First-principles data

Within DFT-PBE, ScSbO4 [Cmmm, orthorhombic] is found to have a calculated energy gap of 1.5 eV.
Within DFT-HSE06, Ba7O2H7Cl3 [R3m, rhombohedral] is found to have a calculated energy gap of 1.1 eV.
Within DFT-r2SCAN, InRbP2O7 [P2_1/c, monoclinic] is found to have a calculated energy gap of 4.8 eV.
tetragonal BiOI [P4/nmm] was studied in DFT-HSE06, where its calculated energy gap equals 2.4 eV. Measurements on it find a band gap of 1.86 eV.
Within DFT-HSE06, SnAg2Te3 [C2/m, monoclinic] is found to have a calculated energy gap of 0.0 eV. In experiments on SnAg2Te3 (phase not stated), the band gap is 0.08 eV (electrical).
Within DD-r2SCANH with spin-orbit coupling, ZnK2I4 [P2_1, monoclinic] is found to have a calculated energy gap of 5.5 eV.
Within DFT-HSE06, TlYTe2 [P63/mmc] is found to have a calculated energy gap of 1.2 eV.
Within DFT-HSE06, Hg2TeO3 [Pma2, orthorhombic] is found to have a calculated energy gap of 3.1 eV.
Within DFT-r2SCAN, Pb7Tl2Ba3 [C2/m, monoclinic] is found to have a calculated energy gap of 0.0 eV.
Tl2Cu2HfTe4 [C222] was studied in DFT-HSE06, where its calculated energy gap equals 1.2 eV.
Within DFT-HSE06, GaAuTe2 [Ibam, orthorhombic] is found to have a calculated energy gap of 0.3 eV.
Ruddlesden–Popper SnCs2I2Cl2 [I4/mmm, tetragonal] was studied in DFT-HSE06, where its calculated energy gap equals 2.0 eV. In experiments on SnCs2I2Cl2 (I4/mmm), the optical gap is 2.62 eV.
WOCl3 [P-42_1m, tetragonal] was studied in DFT-HSE06, where its calculated energy gap equals 1.4 eV.
Within DFT-HSE06, ScHoO2Br2 [P2/c, monoclinic] (remark: 4f levels left out) is found to have a calculated energy gap of 4.6 eV.
Li3PSe4 [I-42m, tetragonal] was studied in DD-r2SCANH with spin-orbit coupling, where its calculated energy gap equals 3.6 eV.
Zn6Sb5 [R-3c, rhombohedral] was studied in r2SCAN+rVV10, where its calculated energy gap equals 0.0 eV.
Bi2MnSc [P-3m1, trigonal] was studied in DFT-r2SCAN, where its calculated energy gap equals 0.0 eV.
U2SrS4 [I-42d, tetragonal] was studied in DFT-PBE, where its calculated energy gap equals 0.0 eV.
Within G0W0 with spin-orbit coupling, MgBaI4 [I-4, tetragonal] is found to have a calculated energy gap of 5.0 eV.
Within DFT-HSE06, MgNa2S2 [P-3m1, trigonal] is found to have a calculated energy gap of 3.4 eV.
Bi3KO4F2 [Cm, monoclinic] was studied in DFT-HSE06, where its calculated energy gap equals 3.5 eV.
Sr2Na2NCl3 [R-3m, rhombohedral] was studied in PBE0, where its calculated energy gap equals 3.5 eV.
Within TASK, CdTlBr3 [Pnma, orthorhombic] is found to have a calculated energy gap of 4.3 eV.
Within DFT-HSE06, SrLi6ON2 [R-3m, rhombohedral] is found to have a calculated energy gap of 2.5 eV.
Within PBE0, OsLaBa2O6 [R-3, rhombohedral] is found to have a calculated energy gap of 2.9 eV.
La5Ge3P [P6_3/mcm, hexagonal] was studied in DFT-r2SCAN, where its calculated energy gap equals 0.0 eV.
Ta2MnO6 [P-31m, trigonal] was studied in DFT-PBE, where its calculated energy gap equals 2.0 eV.
Within r2SCANh, orthorhombic NbAgO3 [Pbcm, orthorhombic] is found to have a calculated energy gap of 3.0 eV. Experimentally, it has an optical gap of 2.8 eV (roughly, at an unstated temperature, by optical absorption, on a polycrystal).
Within DFT-r2SCAN, Zn6Mg6Na [P6/mmm, hexagonal] is found to have a calculated energy gap of 0.0 eV.
DyKS2 [R-3m, rhombohedral] was studied in vdW-DF3-opt2 (remark: 4f levels left out), where its calculated energy gap equals 2.2 eV.
Au3K3Sb2 [R-3m, rhombohedral] was studied in DFT-HSE06, where its calculated energy gap equals 1.4 eV.
Within DFT-r2SCAN, hcp Tc [P63/mmc] is found to have a calculated energy gap of 0.0 eV. Experimentally, Tc (P63/mmc) has a band gap of 0 eV (a metal, no gap).